## Hf2SrBaO6 (space group P4/mmm, tetragonal), -0.8% biaxial strain in the (110) plane
PBE0@PBE results
theoretical band gap: 6.18 eV

## Cd2AsCl (space group R3m, rhombohedral), +2.4% biaxial strain in the (0001) plane, other dimensions held
WC results
lowest optical phonon at the zone centre (negative if imaginary): 18.59 cm⁻¹

## GaIn3Se3S (space group P3m1, trigonal), -3% biaxial strain in the (0001) plane
B3LYP results
theoretical band gap: 2.18 eV

## ZnCdS2 (space group P-4m2, tetragonal)
DFT (PBEsol) results
lattice constant a: 3.932 Å
lattice constant c: 5.657 Å
density: 4.592 g/cm³
mean distance to the nearest neighbour: 2.382 Å
shortest distance from Cd to its first shell of neighbours: 2.510 Å
longest distance from Cd to its first shell of neighbours: 2.510 Å

## CrZrSb2 (space group P-3m1, trigonal)
PW91 results
remark: not the ground state
density of states within about 0.2 eV of the Fermi level: 0.607 states/eV per atom
mean Fermi velocity: 3.802 10⁵ m/s
spin polarisation near the Fermi level: 28.69 %
largest spin moment on one atom: 3.433 μB

## NiAg2Al3 (space group P4/mmm), -0.75% biaxial strain in the (001) plane
revTPSS results
theoretical band gap: 0.00 eV

## NiFe (space group P4mm)
DFT (PBE) results
net magnetic moment: 1.60 μB/atom
expt.: Fe0.5Ni0.5 (alloy, Fm-3m): saturation moment per atom 1.69 μB (experimental value quoted from Swartzendruber et al.)

## Cd2Mg2SeTe3 (space group C2, monoclinic)
DFT (r2SCAN) results
theoretical smallest direct gap: 1.969 eV

## TiPbS3 (space group Pm-3m, cubic), at 3 GPa
r2SCAN+rVV10 results
density of states within about 0.2 eV of the Fermi level: 0.223 states/eV per atom

## Mn2CoNi (space group P4/mmm)
DFT (PBEsol) results
formation energy: 0.04 eV/atom

## Ni (space group Fm-3m)
revPBE results
elastic constant C12: 143.4 GPa
elastic constant C44: 119.8 GPa
largest spin moment on one atom: 0.677 μB
Poisson's ratio (Hill average): 0.290
longitudinal speed of sound in a polycrystal: 5.830 km/s
transverse speed of sound in a polycrystal: 3.169 km/s
expt.: C12 150.8 GPa (0 K), C44 124.7 GPa (cubic, single crystal, 298 K), ordered moment 0.6 μB (fcc, for Ni, 0 K, neutron diffraction), Poisson's ratio 0.31 (293 K), longitudinal speed of sound 6.04 km/s (polycrystal, 295 K), transverse speed of sound 3080 m/s (fcc)

## B2NSb (space group R3m, rhombohedral)
DFT (r2SCAN) results
density of states within about 0.2 eV of the Fermi level: 0.183 states/eV per atom
mean Fermi velocity: 4.388 10⁵ m/s